| compound | space group | system | method | remark | result | observed |
|---|---|---|---|---|---|---|
| Ga3P2As | P63mc, hexagonal | Hg on the Ga site (next to 1 As and 3 P), 1-in-24 replacement | DFT-HSE06 | - | calculated maximum bandgap in the neighbourhood of the Fermi energy 1.558 eV; calculated HOMO-LUMO gap 0.000 eV | - |
| SrRuO3 | R-3m, rhombohedral | - | DFT-PBEsol | - | cell volume per atom 12.6 Å³ per atom | SrRuO3 (Pnma): volume = 12.08 Å³/atom (diffraction) |
| ordered PtSSe0.6Te0.4 | P3m1, trigonal | neutral H at an interstitial site, 45-site supercell | r2SCAN+D3(BJ) | - | largest displacement of a host atom 0.493 Å | - |
| BaSr2Zn | P4mm, tetragonal | neutral Zn-site vacancy, vs. pure elements, 32 atoms/cell | DFT-PBEsol | - | E_form 0.59 eV | - |
| Cs3Cl2Br | P-3m1, trigonal | - | LAK | doubtful: it includes the strain energy of another functional's geometry | E_f -2.25 eV/atom | - |
| TaV5C6 | C2/m, monoclinic | (0 1 0) surface, 8.9 Å slab | DFT-HSE06 | - | E_vac − EF 4.48 eV | - |
| Sc6Zr3S2O | C2/m, monoclinic | - | DFT-r2SCAN | - | density 4.223 g cm⁻³; avg. NN distance rNN 2.355 Å; cell length a 8.405 Å; cell length b 9.679 Å; cell length c 6.037 Å; conventional unit-cell parameter β 93.12 degrees | - |
| tellurantimony (Sb2Te3) | - | Ga on the Sb site, 1-in-14 replacement | HSE06+D3(BJ) | - | substitution energy -0.21 eV | - |
| CdHfN2 | P3m1, trigonal | - | DFT-r2SCAN | - | cell volume per atom 13.6 Å³ per atom | - |
| TaRh2Zn | I4/mmm | - | DFT-HSE06 | - | calculated band gap 0.00 eV | - |
| bcc Cr | - | - | DFT-PBEsol | - | N(E) within ~0.2 eV of EF 0.686 states/eV per atom; Fermi velocity averaged over the Fermi surface 5.380 10⁵ m/s | - |
| Ir3Rh | Pm-3m | - | DFT-HSE06 | - | calculated band gap 0.00 eV | - |
| Na4CoO4 | P-1, triclinic | neutral Na-site vacancy (site 3 of 4), 36-site supercell | DFT-HSE06 | not the ground state | calculated maximum bandgap in the neighbourhood of the Fermi energy 0.939 eV; calculated HOMO-LUMO gap 0.138 eV; net spin magnetization integrated over the cell 19 Bohr magnetons; maximum local spin moment 3.196 Bohr magnetons | - |
| FrCrSe2 | R-3m | (11-20) surface, 3.9 Å film | HISS | doubtful: it includes the strain energy of another functional's geometry | γ_surf 0.23 J/m^2 | - |
| Pd9Al2Bi | P4/mmm, tetragonal | - | DFT-r2SCAN | - | cell length a 3.966 Å; cell length c 11.75 Å | - |
| Ge3Se4 | C2/m | (010) surface, 3.7 Å film | DFT-r2SCAN | - | avg. NN distance rNN 2.470 Å; distance between the top and bottom atomic planes of the slab 2.939 Å; closest atom–atom distance 2.444 Å | - |
| CdZn2Se3 | I-4m2, tetragonal | Ag on the Cd site, 1-in-5 replacement | DFT-PBEsol | - | substitution energy 1.65 eV | - |
| CaSn2S5 | P-1, triclinic | (0 1 0) surface, 12.8 Å slab | DFT-PBEsol | - | EA 5.08 eV | - |
| Ti8C5 | R-3m | Sn substituting for Ti (3-fold site), 1 in 16 | DFT-PBEsol | - | N(E) within ~0.4 eV of EF 0.471 states/eV per atom | - |
| RhSb3S8 | R-3m | sheet, 2 layers | r2SCAN+D3(BJ) | - | N(E) within ~0.2 eV of EF 0.474 states/eV per atom | - |
| ordered CuIn0.5Al0.5S2 | I-42m, tetragonal | - | DFT-r2SCAN | - | E_f -0.81 eV/atom | - |
| Zr4Sn | Imma, orthorhombic | Y on the Zr site (11-fold site), dopant: Y, 6.25% | TM | - | N(E) within ~0.4 eV of EF 1.141 states/eV per atom | - |
| BaBS3 | P1, triclinic | Y on the Ba site (10-fold site), 1-in-6 replacement | DFT-PBEsol | doubtful: the moment doesn't fit the electron count, so bands are partly filled on this k-mesh | net spin magnetization integrated over the cell 0.779 Bohr magnetons; maximum local spin moment 0.069 Bohr magnetons | - |
| LuScTa2O8 | P2, monoclinic | - | DFT-r2SCAN | - | effective mass of electrons 1.80 m₀ | - |